Compound; Symmetry; System; experiment; Theory; Remark; Result
Ti4CoN2; C2/m; (101) surface; -; r2SCAN+rVV10; -; surface energy γ 1.74 J/m^2
olivine-type Mg2Se4Si; -; -; -; r2SCANh; -; atomic volume 23.3 Å^3/atom
elpasolite cesium sodium gadolinium chloride; -; -; formation enthalpy -2380 kJ/mol, or -2.467 eV/atom (ideal cryolite (elpasolite), cubic, single crystal, 298 K, solution calorimetry with thermochemical cycle); DFT-r2SCAN; -; formation energy -2.46 eV atom⁻¹
FeSiTa; No. 62; -; -; DFT-r2SCAN; -; formation energy -0.53 eV atom⁻¹
Co2Ga2Ge; P-3m1; (0001) surface, no spin; -; DFT-r2SCAN; -; surface energy γ 1.64 J/m^2
MgCd3Te4; P-4m2; -; -; r2SCAN+rVV10; -; "ρ 5.28 g cm⁻³; formation energy with respect to competing phases 2 meV/atom; cohesive energy (E_coh) 2.62 eV atom⁻¹"
CaO6Pb2Te; No. 148; -; -; r2SCAN+rVV10; -; net magnetic moment μ 0.00 μB per atom
Ba4MgAg3; Pmm2; -; -; DFT-r2SCAN; -; formation energy -0.18 eV atom⁻¹
Ag3Cu3P2S8; P1; Cu vacancy; -; the study of a defect (r2SCAN, against HSE06's band edges); -; energy of formation of the defect with the Fermi energy at the gap centre, in the growth limit that favours it -0.65 eV
Cd(OCN)2; P-3m1; -; -; DFT-HSE06; -; theoretical band gap 5.14 eV
Ag3AsS4; Pmn21; -; -; r2SCAN+rVV10; -; "area-weighted mean surface energy from the Wulff construction 0.346 J/m^2; formation energy E_f of 5 nm NPs -0.069 eV atom⁻¹"
NiSSn; No. 198; -; -; DFT-r2SCAN; another defect is cheaper; ΔE for the lowest-energy site swap of two unlike atoms 3.74 eV
HgMg3O4; No. 31; -; -; DFT-r2SCAN; -; "elastic shear modulus 38 GPa; modulus of elasticity in tension 103 GPa"
GeLi2O6Te; No. 146; -; -; DFT-HSE06; -; formation energy -1.62 eV atom⁻¹
SrIn2Te2Se2; Cccm; Br on Se's site; -; the study of a defect in HSE06 (with r2SCAN+rVV10's lattice and size correction); -; "E_A − E_VBM of the defect (HSE06) 1.83 eV; HSE06-calculated depth ΔE of the deepest defect level from the closer of E_c and E_v 0.35 eV; Br donor level below the conduction band minimum (HSE06) 0.35 eV"
GaIn3P4; No. 215; -; -; the study of doping limits (r2SCAN+rVV10, against HSE06's band edges); -; "n-type doping limit below the CBM -0.525 eV; p-type Fermi-level pinning energy above the valence-band maximum -0.41 eV"